r2SCAN gives monoclinic trilithium tantalate [C2/m, No. 12] a calculated Eg of 3.18 eV. Experimentally, Li3TaO4 (alloy, Fm-3m) has a band gap of 4.65 eV.